Computed values

Q: What does r2SCAN give for V3TiO8 (P2/m)?
A: The average DOS within approximately ±0.4 eV of the Fermi level is 0.392 states/eV per atom, the degree of spin polarisation around EF is 99.52 % and the highest spin moment of any atom is 1.253 Bohr magnetons.

Q: What does PBE give for antifluorite lithium telluride?
A: The calculated largest energy gap near the Fermi level is 2.465 eV and the calculated highest occupied to lowest unoccupied eigenvalue gap is 2.465 eV.

Task: estimate the PBEsol result for neutral N_i in rock-salt zirconium mononitride (32-atom cell, N-rich).
Answer: ΔEf 3.0 eV

Q: What does revTPSS give for the (100) face of ordered Ga0.8Al0.2Sb (Imm2) (4.3 Å film)?
A: The IP is 4.9 eV.

Task: estimate the MACE-MPA-0 (machine-learned potential) result for the (110) face of B1 lutetium monosulfide (11.3 Å film).
Answer: surface energy per unit area 0.9 J m-2

Task: estimate the PBE result for the (001) face of CoIrSi2 (P2_1) (9.3 Å film).
Answer: E_vac − EF 4.6 eV

Task: estimate the RPBE result for neutral V_Sb (next to 4 In) in GaIn2Sb3 (P3m1) (24-atom cell) (remark: doubtful).
Answer: average DOS within approximately ±0.4 eV of the Fermi level 0.171 states/eV per atom

Q: What does PBE give for neutral V_S in B1 lead sulphide (32-atom cell, S-rich)?
A: The ΔEf is 2.1 eV.

Q: What does PBEsol give for the (100) surface of NbCoNiSi2 (I-4m2) (7.1 Å film)?
A: The E_vac − EF is 4.7 eV.

Task: estimate the RPBE result for the (11-20) face of Ga3As2Sb (P3m1) (6.2 Å film).
Answer: calculated min. direct gap 0.705 eV

Q: What does PBEsol give for Nb2TaN5 (Cmc2_1)?
A: The average volume per atom is 13 Å3/atom.

Q: What does rev-vdW-DF2 give for an ultrathin sheet of Sb3GaSeS3Te2 (Cm) (1 layer)?
A: The electron effective mass is 0.21 m_e.

Q: What does PBE give for ordered Ba0.5Sr0.5TiO3 (R3m)?
A: The highest Gamma-point phonon wavenumber of the calculated cell is 775.8 1/cm.

Task: estimate the PET-OMat-S (machine-learned potential) result for MoZrHf2C4 (C2/m).
Answer: enthalpy of formation -0.7 eV per atom

Q: What does MACE-MPA-0 (machine-learned potential) give for Hf2CN (C2/m)?
A: The enthalpy of formation is -1.3 eV per atom.

Q: What does LDA give for Zr3Si3N8 (R-3m)?
A: The average volume per atom is 11 Å3/atom.

Q: What does PBE give for a neutral Te-on-Al antisite (site 1 of 2) in defect chalcopyrite CdAl2Te4 (I-4) (35-atom cell) (remark: doubtful)?
A: The total spin moment ms of the cell is 0.996 Bohr magnetons.

Q: What does HSE06@PBE give for an ultrathin sheet of HfSSe (P2/m) (1 layer)?
A: The calculated Eg is 1.5 eV.

In experiments on SiO2 (P3121), the volume is 12.55 Å³/atom (diffraction).
Q: What does AM05 give for quartz (silicon dioxide) (P3_121)?
A: The average volume per atom is 12 Å3/atom.

Q: What does PBE give for Cu_Ir in IrCo3 (P6_3/mmc) (1 in 6)?
A: The unit-cell edge length a is 5.128 angstrom, the unit-cell edge length c is 4.116 angstrom, the average nearest-neighbor distance at the 12-coordinate dopant site is 2.549 angstrom and the change in average atomic volume is -0.548 %.

Q: What does PBE give for As_N (next to 2 Hf and 4 Zr) in ordered Hf0.5Zr0.5N (P4/mmm) (1 in 16)?
A: The average DOS within approximately ±0.4 eV of the Fermi level is 0.301 states/eV per atom.

Q: What does PET-OMAD-S (machine-learned potential) give for Pt3Se4Te2 (C2/m) (remark: doubtful: it relaxed to a cell whose proportions differ from the given one's by over 8%; without LO-TO splitting)?
A: The highest phonon wavenumber at q = 0 (without LO–TO splitting) is 209 1/cm.

Task: estimate the PBE+D3(BJ) result for Te_Cl in TaAsCl (P-6m2) (1 in 8).
Answer: unit-cell edge length a 3.145 angstrom, unit-cell edge length c 13.76 angstrom, average nearest-neighbor distance at the 3-coordinate dopant site 2.773 angstrom and change in average atomic volume 1.537 %

Q: What does PBE give for the (100) face of HfO2 (hafnium dioxide) (P4_2/nmc) (19.7 Å film)?
A: The mean nearest-neighbour distance is 2.056 angstrom, the slab thickness between the outermost nuclei is 18.55 angstrom and the minimum distance between any two atoms is 2.017 angstrom.